Simulation summary

When the (11-20) surface plane of HfSiC₂ (P3m1) (10.1 Å thick layer) is calculated with HSE06@PBE, the calculated minimum direct band gap is 2.043 eV.
When a (110)-oriented film of SnPbS₂ (approx. thickness: 12 Å, orientation: {100} (parent cubic basis)) is calculated with rev-vdW-DF2, the ionisation energy is 4.3 eV.
We ran revPBE on the (11-20) surface plane of SrLaGe₄ (P6/mmm) (8.7 Å thick layer) and found that its electronic density of states near the Fermi level (within about 0.2 eV) is 0.484 states/eV per atom.
We ran optB88-vdW on a sulfur atom occupying a carbon lattice site (S_C) (site 2 of 2) in Hf₄C₃N (R-3m) (substituted fraction x = 1/12) and found that its electronic density of states near the Fermi level (within about 0.4 eV) is 0.211 states/eV per atom.
When B1 CaSe is calculated with DFT-LDA, the cell volume per atom is 24 Å3/atom.
When a vanadium atom occupying a tungsten lattice site in WGeSi (I4mm) (substituted fraction x = 1/9) is calculated with DFT (PBE), the electronic density of states near the Fermi level (within about 0.4 eV) is 0.243 states/eV per atom.
We ran DFT-LDA on the (010) surface plane of Al₅P₂As₂Sb (Imm2) (8.1 Å thick layer) and found that its electron affinity χ is 4.4 eV.
We ran TPSS on Ta₃ZrNb₂N₃ (Cm) (remark: doubtful: it includes the strain energy of another functional's geometry) and found that its mixing enthalpy with respect to P31m TaNbN and P31m TaZrN is -14.39 meV per atom.
We ran CHGNet 0.3.0 (machine-learned potential) on TeO₂ (P4₃2₁2) and found that its cell volume per atom is 16 Å3/atom. In experiments on it, the volume is 14.70 Å³/atom (diffraction).
When SnGe₂Se₂Te (P3m1) is calculated with DFT (PBE), the lowest Γ-point phonon frequency excluding acoustic modes (imaginary reported as negative) is 49.76 cm^-1.
When the (001) surface plane of fcc La (20.4 Å thick layer) is calculated with DFT (PBE), the work function is 2.8 eV. As measured, La (P63/mmc) has a work function of 3.5 eV (photoelectric measurement).
When the (101) surface plane of PtGe₄ (P4/nbm) (3.8 Å thick layer) is calculated with DFT (PBE) (remark: doubtful: it includes the strain energy of another functional's geometry), the E_surf is 0.5 J m-2.
We ran r2SCAN meta-GGA on the (010) surface plane of Ta₂WCN₂ (Amm2) (4.4 Å thick layer) and found that its electronic density of states near the Fermi level (within about 0.2 eV) is 0.793 states/eV per atom.
We ran DFT (PBEsol) on the (010) surface plane of MnP-type NiGe (5.2 Å thick layer) and found that its E_surf is 1.7 J m-2.
We ran r2SCAN meta-GGA on a neutral Te-on-In antisite in AgInTe2 (R-3m) (28-atom cell, from the pure elements) and found that its ΔE_f is 0.9 eV.
We ran r2SCAN meta-GGA on NbN (P-3m1) and found that its lattice parameter a is 2.925 Å and its lattice constant c is 5.849 Å.